Computed values

Within DFT-r2SCAN, WZ indium phosphide (remark: without LO-TO splitting) is found to have a maximum zone-center phonon frequency (no LO-TO splitting) of 332 cm⁻¹. When InP (zinc blende, F-43m) is measured, the highest zone-centre phonon is 302 cm⁻¹ (confocal micro-Raman).
Within CHGNet 0.3.0 (machine-learned potential), K2PtC2 in P-3m1, no. 164 (remark: without LO-TO splitting) is found to have a maximum zone-center phonon frequency (no LO-TO splitting) of 1726 cm⁻¹. When it is measured, the highest zone-centre phonon is 1840 cm⁻¹ (powder, Raman).
Within DFT-PBE, magnesium hafnate in R3c, no. 161 (remark: without LO-TO splitting) is found to have a maximum zone-center phonon frequency (no LO-TO splitting) of 743 cm⁻¹.
Within MACE-MPA-0 (machine-learned potential), Ba4SnZr5O15 in Cmmm, no. 65 (remark: without LO-TO splitting) is found to have a maximum zone-center phonon frequency (no LO-TO splitting) of 750 cm⁻¹.
Within SevenNet-l3i5 (machine-learned potential), Ba2ZrSnO6 in P4/mmm, no. 123 (remark: without LO-TO splitting) is found to have a maximum zone-center phonon frequency (no LO-TO splitting) of 725 cm⁻¹.
Within r²SCAN+rVV10, molybdenum(VI) oxide-II (+0.8% axial strain in the [010] direction) (remark: without LO-TO splitting) is found to have a maximum zone-center phonon frequency (no LO-TO splitting) of 1047 cm⁻¹. Experiment gives unstrained MoO3 (α, orthorhombic, Pnma) a highest zone-centre phonon of 995 cm⁻¹ (powder, Raman-active modes only, Raman scattering).
Within PET-OMat-S (machine-learned potential), HfZr2Fe in P4/mmm, no. 123 (remark: without LO-TO splitting) is found to have a maximum zone-center phonon frequency (no LO-TO splitting) of 211 cm⁻¹.
Within PET-OMAD-S (machine-learned potential), ScCdInC2 in P-4m2, no. 115 (remark: without LO-TO splitting) is found to have a maximum zone-center phonon frequency (no LO-TO splitting) of 476 cm⁻¹.
Within DFT (LDA), ordered GaP0.5Sb0.5 in R-3m, no. 166 (remark: without LO-TO splitting) is found to have a maximum zone-center phonon frequency (no LO-TO splitting) of 189 cm⁻¹.
MgAl2 in I4/mmm, no. 139 (at 4 GPa) was studied in PET-OMat-S (machine-learned potential) (remark: without LO-TO splitting), where its maximum zone-center phonon frequency (no LO-TO splitting) equals 290 cm⁻¹.
Within PET-MAD-S 1.6 (machine-learned potential), Ag3NbS4 in P-43m, no. 215 (remark: without LO-TO splitting) is found to have a maximum zone-center phonon frequency (no LO-TO splitting) of 387 cm⁻¹.
Within DFT-PBE, Ga3AsSb2 in Imm2, no. 44 (remark: without LO-TO splitting) is found to have a maximum zone-center phonon frequency (no LO-TO splitting) of 239 cm⁻¹.
rock-salt BaO in Fm-3m (at 4 GPa) was studied in revTPSS (remark: without LO-TO splitting), where its maximum zone-center phonon frequency (no LO-TO splitting) equals 134 cm⁻¹. In the lab, BaO (Fm-3m) at ambient pressure shows a highest zone-centre phonon of 146 cm⁻¹ (infrared TO mode).
L12-ordered Fe3Pt was studied in CHGNet 0.3.0 (machine-learned potential) (remark: without LO-TO splitting), where its maximum zone-center phonon frequency (no LO-TO splitting) equals 92 cm⁻¹.
Within DFT-PBE, CdSnF6 in R-3, no. 148 (remark: without LO-TO splitting) is found to have a maximum zone-center phonon frequency (no LO-TO splitting) of 570 cm⁻¹.
TaMoRu3Co3 in P4mm, no. 99 was studied in MACE-MPA-0 (machine-learned potential) (remark: without LO-TO splitting), where its maximum zone-center phonon frequency (no LO-TO splitting) equals 215 cm⁻¹.